Crystal; Space group; Case; Method; Result; experiment
alpha-KHF2; I4/mcm; (100) surface, 11.2 Å film; PBE0@PBE; calculated E_g (direct) 9.761 eV; -
B20 RhSi; P213; As substituting for Si, 1 in 16; PBE; calculated gap between the highest occupied and lowest unoccupied levels 0.000 eV; -
PtNiSi2; Pmc21; (110) surface, 8.8 Å film; PBE; calculated VBM–CBM gap 0.00 eV; -
RhPtO4; P3m1; N substituting for O (site 2 of 4), 1 in 16; PBE+D3(BJ); substitutional energy 2.74 eV; -
HfO2; P42/nmc; (100) surface, 5.4 Å film; revPBE; E_vac − E_VBM 4.61 eV; -
MnZnS2; -; (110) slab, ≈7-Å-thick layer, film plane {100} in the underlying cubic frame; PBE; "density of states N(E) averaged over approximately E_F ± 0.2 eV 0.249 states/eV per atom; spin polarization around the Fermi energy 16.05 %; highest spin magnetic moment among all atomic sites 4.479 Bohr magnetons"; -
Tl3SiF7; P4/mbm, tetragonal; -; r2SCAN; "volumetric mass density 7.121 g/cc; mean nearest-neighbor separation 2.110 angstrom; cell length a 7.840 angstrom; lattice parameter c 5.875 angstrom; avg. distance from Si to its 6 NNs 1.700 angstrom"; -
AlGaAs2; Cm, monoclinic; (010)-oriented surface, slab thickness = 9.9 Å; r2SCAN; CBM depth below vacuum 3.84 eV; -
HgO; P3221; neutral O vacancy, under -0.75% of biaxial strain in the (0001) plane, 24-atom cell; HSE06@PBE; "calculated widest band gap in the vicinity of the Fermi level 2.512 eV; calculated gap between the highest occupied and lowest unoccupied levels 2.512 eV"; undoped HgO (Pnma): band gap 1.9 eV (powder)
shcherbinaite (vanadium pentoxide); -; free-standing 2D crystal, 1-layer slab; LDA; CBM depth below vacuum 7.04 eV; V2O5 (Pmmn): electron affinity 6.46 eV
MoSSe; Cm, monoclinic; free-standing 2D crystal, 5 ML; r²SCAN+rVV10; cleavage energy 0.37 J m-2; -
BaNi2As2; C2/m; -; PET-OMat-S (machine-learned potential); E_form -0.64 eV per atom; -
pyrite-type SnO2; Pa-3; (001) surface, 7.8 Å film; SevenNet-0 (machine-learned potential); surface formation energy 1.32 J m-2; -
TiNb2TaC4; P2/m, monoclinic; neutral Ti antisite on the Ta site, 32-atom supercell; r2SCAN; "mean radial shift ⟨Δr⟩ of the defect's first neighbours (negative if inward) -0.010 angstrom; largest displacement magnitude among host-lattice atoms 0.021 angstrom"; -
FeNi2Zn; Pmmm, orthorhombic; (110)-oriented surface, slab thickness = 8.1 Å; PBEsol; "mean nearest-neighbor separation 2.412 angstrom; vertical distance between the film's topmost and bottommost nuclei 6.539 angstrom; shortest interatomic distance 2.382 angstrom"; -
ZnWO4; P2/c; -; PBE; calculated E_g (direct) 2.893 eV; -